We ran r2SCAN on Cu3Y2Zn (Cm) and found that its Im ε_inter at ħω = 3 eV is 8.8 and its Im ε_inter at ħω = 5 eV is 5.2.
We ran r2SCAN+rVV10 on GeKTe3V (P2_1/m) and found that its magnetic moment on the vanadium atom is 2.08 μB.
When diuranium pentoxide (C2/c) is calculated with r2SCAN+U, the me* along c is 1.6 mₑ and the electron m* (∥ b) is 2.3 mₑ.
When Ba5Mg4Zn4 (I4/m) is calculated with r2SCAN, the bulk resistivity times mean free path along the axis where the product is largest is 45.9 ×10⁻¹⁶ Ω m².
When As4Ni3PdTiZr2 (Pm) is calculated with r2SCAN, the modulus of rigidity (G) is 65.7 GPa, the Young modulus is 171 GPa, the Poisson's ratio is 0.30, the mass per unit volume is 7.60 g/cm³, the bulk modulus −V(∂P/∂V) is 142 GPa and the AU is 0.12.
We ran r2SCAN+U+rVV10 shifted to the HSE06 gap on Cl2NNi (C2/m) and found that its refractive index in the long-wavelength limit is 1.72, its clamped-ion dielectric permittivity ε(∞) is 2.95, its real part of the complex refractive index at 589 nm is 1.75, its Δn (long-wavelength limit) is 0.110, its optical birefringence at 589 nm is 0.119 and its Abbe number is 32.
When Cu4O(PO4)2 (Pnma) is calculated with r2SCAN+U, the cell volume per atom is 11.4 Å3/atom. Experimentally, Cu4O(PO4)2 (P-1) has a volume of 11.21 Å³/atom (diffraction).
When MgOsO4 (Cmmm) is calculated with r2SCAN shifted to the HSE06 gap, the a-axis refractive index at 589 nm is 2.75, the index of refraction along b at a wavelength of 589 nm is 2.03 and the refractive index n in the crystallographic c direction at λ = 589 nm is 2.64.